HgZn4S5 (mercury zinc sulfide) (I-4, tetragonal) was studied in PET-OMat-S+D3(BJ) (machine-learned potential), where its volume equals 20.6 Å³ per atom.
sodium hexafluoroiridate(IV) (P-31m, trigonal) (under an applied pressure of 5 GPa) was studied in LDA (remark: doubtful: it relaxed to a cell whose proportions differ from the given one's by over 8%), where its magnetic moment equals 0.10 μB per atom.
Ag2MgZrSeS3 (Pm, monoclinic) was studied in HSE06, where its calculated band gap equals 1.72 eV.
Within r²SCAN, Mn2Hf3Si4 (manganese hafnium silicide) (C2/m, monoclinic) is found to have a volume of 15.1 Å³ per atom.
Within PBEsol+DMFT, FeAu (P4/mmm) is found to have a largest lasting moment of a d shell in the paramagnet of 2.708 μB and a largest instantaneous moment of a d shell of 2.834 μB.
Within GW (G0W0 from PBEsol), arsenic trichloride (R-3, rhombohedral) (under an applied pressure of 1.5 GPa) is found to have a calculated band gap of 5.57 eV.
Within LAK, Fe4CoNi3 (P4mm) (+3% biaxial strain in the (100) plane) is found to have a magnetic moment of 1.90 μB per atom.
Within PBEsol, Ba3SrNi4O8 (barium strontium nickel oxide) (Imm2, orthorhombic) (remark: doubtful: the gap is so narrow that the bands may be inverted) is found to have a hole mass (harmonic mean over directions) of 1.144 m_e.
Within LDA, Sc4GaC2Sb (P-6m2) is found to have a volume of 16.7 Å³ per atom.
Within r2SCAN+D3(BJ)-ATM, rubidium niobate (R3m, rhombohedral) is found to have a volume of 13.6 Å³ per atom. In the lab, RbNbO3 (P-1) shows a volume of 17.24 Å³/atom (diffraction).
Within PBEsol, BiNi2GaO6 (bismuth nickel gallium oxide) (R3, rhombohedral) is found to have a volume of 10.4 Å³ per atom.
Within r²SCAN, TiTa2Ge6 (titanium tantalum germanide) (C222, orthorhombic) (uniaxial strain ∥ [001]: +1.6%) is found to have a longest distance from Ge to its first shell of neighbours of 2.897 Å and a mean transverse strain of -0.300 %.
Within optB88-vdW, GeSSe (Ima2, orthorhombic) (with the lattice vectors of SiSSe) is found to have an electron effective mass of 0.51 electron masses.
Mn5Pt4Au intermetallic (P4/mmm, tetragonal) was studied in r²SCAN (remark: not the ground state), where its bulk modulus equals 165 GPa.
Within LDA, WTi2Se6 (tungsten titanium selenide) (P-31m, trigonal) (remark: doubtful: it includes the strain energy of another functional's geometry) is found to have a formation energy of -0.70 eV per atom.
Within vdW-DF-cx, Mg4STe3 (P3m1, trigonal) is found to have a calculated band gap of 2.03 eV.
Within vdW-DF-C09, Ti4CrMoCo2 (P4/mmm) (remark: doubtful: it includes the strain energy of another functional's geometry) is found to have a formation energy of -0.23 eV per atom.
Within LDA, Ca2PdH4 (calcium palladium hydride) (I4/mmm, tetragonal) is found to have a formation energy of -0.70 eV per atom.
Ba2FeH6 (barium iron hydride) (Fm-3m, cubic) was studied in PET-OMat-S (machine-learned potential) (remark: without LO-TO splitting), where its highest zone-center phonon equals 1572 cm⁻¹.
Mn3CdO4 (Pmmm) was studied in MVS (remark: not the ground state), where its density of states within about 0.2 eV of the Fermi level equals 0.120 states/eV per atom, its spin polarisation near the Fermi level equals 100 % and its largest spin moment on one atom equals 4.577 μB.
Sc5Co4Pd intermetallic (P4/mmm, tetragonal) (under biaxial strain of -1% in the (001) plane) was studied in N12, where its volume equals 15.0 Å³ per atom.
AgSn2Se3 (silver tin selenide) (C2/m, monoclinic) (C2/m atomic arrangement) was studied in WC, where its density of states within about 0.4 eV of the Fermi level equals 0.367 states/eV per atom.
Ca4ZnPb2 intermetallic (R-3m, rhombohedral) (with the lattice vectors of Ca4HgPb2) was studied in PET-MAD-S 1.6 (machine-learned potential), where its elastic constant C44 equals 22.48 GPa, its Poisson's ratio (Hill average) equals 0.182, its longitudinal speed of sound in a polycrystal equals 3.531 km/s, its transverse speed of sound in a polycrystal equals 2.202 km/s and its elastic Debye temperature equals 227.4 K.
Within M11-L, Ga4Al4P5As3 (Pmm2, orthorhombic) (under an applied pressure of 8 GPa) is found to have an onset of strong absorption (10 per μm) of 3.301 eV, a reflectance at 589 nm of 27.39 %, a refractive index at 589 nm of 3.196, an extinction coefficient at 589 nm of 0.008 and a refractive index at 193 nm of 1.871.